We ran GGA-PBE on HfZr4Ti3Si8 (Pm) (-1.5% biaxial strain in the (001) plane) and found that its computed band gap is 0.0 eV.
When Mg$_{4}$CI$_{4}$ (I4/mmm, #139) is calculated with SevenNet-l3i5 (machine-learned potential) (remark: doubtful: it relaxed to a cell whose proportions differ from the given one's by over 8%), the formation energy is -0.3 eV/atom.
We ran GGA-PBEsol on KTaO$_{3}$ (Pm-3m, #221) and found that its Poisson's ratio (Hill average) is 0.239, its longitudinal speed of sound in a polycrystal is 7.324 km/s, its transverse speed of sound in a polycrystal is 4.290 km/s and its elastic Debye temperature is 606.8 K. Experimentally, it has a Poisson's ratio of 0.27 and a Debye temperature of 594 K (cubic perovskite, from elastic constants, low-temperature limit).
We ran GGA-PBEsol on Sb2GaAs3 (Imm2) (on the lattice of In2GaAs3) and found that its density of states within about 0.2 eV of the Fermi level is 0.552 states/eV per atom.
We ran r²SCAN on Bi2IrAlO6 (P4/mmm) and found that its formation energy is -1.4 eV/atom.
When hexagonal Ge2Sb2Te5 (P-3m1) (+2% uniaxial strain along [11-20]) is calculated with optB88-vdW, the volume is 32 Å³/atom.
When Zn$_{2}$SbBr (R-3m, #166) is calculated with GGA-PBEsol, the density of states within about 0.2 eV of the Fermi level is 0.270 states/eV per atom and the mean Fermi velocity is 7.789 10⁵ m/s.
We ran GGA-PBEsol on α-Al$_{2}$O$_{3}$ (R-3c, #167) and found that its density is 3.955 g/cm³, its mean distance to the nearest neighbour is 1.861 Å, its lattice constant a is 4.774 Å, its lattice constant c is 13.02 Å and its mean distance from the Al site to its 6 nearest neighbours is 1.918 Å. When it is measured, the density is 3.99 g/cm³ (hexagonal, 298 K) and a = 4.758, c = 12.991 Å (sapphire, 298 K).
When ZrGeTe (P4/nmm) (-1.2% uniaxial strain along [001]) is calculated with r²SCAN+rVV10 (remark: without LO-TO splitting), the highest zone-center phonon frequency is 244 cm-1.
When brucite MgH2O2 (P-3m1) (+2.25% shear strain between [0001] and [1-100]) is calculated with GW (G0W0@PBE), the computed band gap is 7.4 eV.
We ran PET-OMat-S (machine-learned potential) on TiWRuCu (P4mm, #99) and found that its formation energy is -0.1 eV/atom.
We ran PET-OMat-S (machine-learned potential) on ordered In$_{0.5}$Ga$_{0.5}$Sb$_{0.25}$As$_{0.75}$ (R3m, #160) and found that its volume is 28 Å³/atom.
When pyrite-type SnO$_{2}$ (Pa-3, #205) (-2% isotropic strain within the (111) plane) is calculated with GGA-PBE, the lattice constant a is 5.132 Å, the density is 7.410 g/cm³, the mean distance to the nearest neighbour is 2.082 Å, the shortest distance from O to its first shell of neighbours is 2.072 Å, the longest distance from O to its first shell of neighbours is 2.127 Å and the strain normal to the (111) plane is 1.496 %. In the lab, unstrained SnO2 (cassiterite, P42/mnm) shows a density of 6.99 g/cm³ (gem-quality mineral).
We ran GGA-PBE on an atomically thin sheet of ordered Bi$_{2}$Se$_{0.5}$Te$_{2.5}$ (uniaxial strain ε$_{xx}$ = +1%, x ∥ shortest lattice vector) (remark: doubtful) and found that its electron affinity is 4.8 eV.
We ran GGA-PBE on Cd3ZnS2Se2 (Pm) and found that its formation energy is -0.6 eV/atom.
We ran GGA-PBE on a sheet of H3OBr and found that its ionization energy is 7.5 eV.
When LiAlPI (P6$_{3}$mc, #186) is calculated with PBE+D3, the volume is 26 Å³/atom.
We ran rSCAN on a sheet of TiSTe (-1.5% uniaxial strain in its plane, at right angles to a shortest lattice vector) and found that its work function is 5.1 eV.
We ran GGA-PBE on ZrNbN$_{2}$ (P4/mmm, #123) (-3% [110] uniaxial strain, lateral dimensions fixed) and found that its density of states within about 0.2 eV of the Fermi level is 0.432 states/eV per atom and its uniaxial stress, positive in tension is -21.10 GPa.
When Ta$_{2}$Nb$_{2}$Mo$_{2}$C$_{3}$ (C2/m, #12) is calculated with GGA-PBEsol, the lattice constant a is 11.06 Å, the lattice constant b is 3.081 Å, the lattice constant c is 7.149 Å, the density is 10.84 g/cm³, the mean distance to the nearest neighbour is 2.137 Å and the β of the conventional cell is 102.8 °.
We ran GGA-PBEsol on 6H-ZnS (P63mc) (started as P63mc (form 1)) and found that its formation energy is -0.8 eV/atom. Experimentally, ZnS (zincblende, F-43m) has a formation enthalpy of -206 kJ/mol (298.15 K).
When Na$_{5}$Sr$_{2}$As$_{3}$ (I4/mmm, #139) is calculated with rSCAN, the mean electron effective mass is 0.14 m_e.
We ran rVV10 on Sn$_{2}$SiC (R3m, #160) (under 2 GPa pressure) and found that its computed band gap is 0.0 eV.
When c-Si is calculated with Stillinger-Weber (force field), the volume is 20 Å³/atom. Experimentally, it has a volume of 20.02 Å³/atom (300 K, diffraction).
When BaSrTi2O6 (P4mm) (-1% biaxial strain in the (110) plane) is calculated with GGA-PBEsol, the computed smallest direct gap is 2.113 eV. In experiments on BaSrTi2O6 (alloy, Pm-3m), the smallest direct gap is 3.96 eV (film, optical transmittance).
We ran GGA-PBEsol on beta-TeO$_{3}$ (-3% isotropic strain within the (0001) plane) and found that its static dielectric constant is 14.
When zinc-blende InP (+2% biaxial strain parallel to (001), zero out-of-plane strain) is calculated with PET-OMat-S+D3(BJ) (machine-learned potential), the lowest optical phonon at the zone centre (negative if imaginary) is 280.2 cm⁻¹.
When ordered Ba$_{0.5}$Ca$_{0.5}$TiO$_{3}$ (Imm2, #44) is calculated with GGA-PBEsol, the mean electron effective mass is 0.89 m_e.
We ran GGA-PBEsol on L10 CoPt and found that its density of states within about 0.2 eV of the Fermi level is 1.106 states/eV per atom, its mean Fermi velocity is 3.952 10⁵ m/s, its spin polarisation near the Fermi level is -61.50 %, its largest spin moment on one atom is 1.827 μB and its energy relative to the CsCl type structure is -192.4 meV/atom. As measured, CoPt (P4/mmm) has an ordered moment of 1.7 μB (for Co, on a powder).
When cubic perovskite CaSnO$_{3}$ (Pm-3m, #221) is calculated with GGA-PBE, the bulk modulus is 148 GPa. When CaSnO3 (Pnma) is measured, the bulk modulus is 166 GPa (powder, ultrasonic interferometry).
We ran DFT-LDA on CuAl (Fd-3m, #227) and found that its volume is 13 Å³/atom. As measured, CuAl (C2/m) has a volume of 14.03 Å³/atom (diffraction).
When HfZrSnSe$_{6}$ (P3m1, #156) is calculated with r²SCAN+D3(BJ), the formation energy is -1.2 eV/atom.